First-principles data

DFT-PBEsol run on MgSn₃C₄N₈ (R-3m, No. 166) finished: formation enthalpy = 0.0 eV/atom
r²SCAN+D3(BJ) run on ordered Ta₀.₅Nb₀.₅O₂ (R3m, No. 160) finished: cell volume per atom = 12 Å3/atom
DFT-r2SCAN run on ThTeF2 (Pmmn) finished: cell volume per atom = 19 Å3/atom
rev-vdW-DF2 run on gamma-InSe (R3m, No. 160), [1-100] axis strained by +2%, remaining dimensions unchanged (remark: doubtful: the gap is so narrow that the bands may be crossed or inverted) finished: calculated bandgap = 0.0 eV [observed: unstrained InSe (R3m): band gap = 1.35 eV (at an unstated temperature, from exciton peaks in transmission)]
BEEF-vdW run on Ti₂NbAl₅ (I4/mmm, No. 139), under +2.25% shear between [100] and [001] finished: DOS within ~0.2 eV of EF = 0.633 states/eV per atom
HSE12s run on IrAl₂ (Fm-3m, No. 225) finished: calculated bandgap = 0.0 eV
DFT-PBEsol run on Li₄Co₇O₁₆ (P2₁, No. 4) finished: θD^el = 526.9 K
mBJ run on BaMn₂F₆ (P-31m, No. 162), using the SrMn₂F₆ cell parameters (remark: doubtful) finished: electron band mass = 7.67 mₑ
DFT-PBEsol run on NaBa3Ta2O9 (P-3m1), +3.6% shear strain between [1-100] and [11-20] finished: DOS within ~0.4 eV of EF = 0.649 states/eV per atom, energy difference ΔE with respect to the unstrained lattice = 3.445 meV atom⁻¹, shearing stress = 2.144 GPa
MACE-MPA-0 (machine-learned potential) run on ZrCo6Si6 (P6/mmm), +1.12% shear strain between [1-100] and [0001] finished: energy difference ΔE with respect to the unstrained lattice = 0.426 meV atom⁻¹, shearing stress = 1.015 GPa
SevenNet-l3i5 (machine-learned potential) run on Mn₃Ir (P6₃/mmc, No. 194), at p = 2 GPa finished: cell volume per atom = 12 Å3/atom
DFT-HSE06 run on ordered SnSe₀.₅Te₀.₅ (Pmn2₁, No. 31) finished: calculated smallest direct gap = 1.181 eV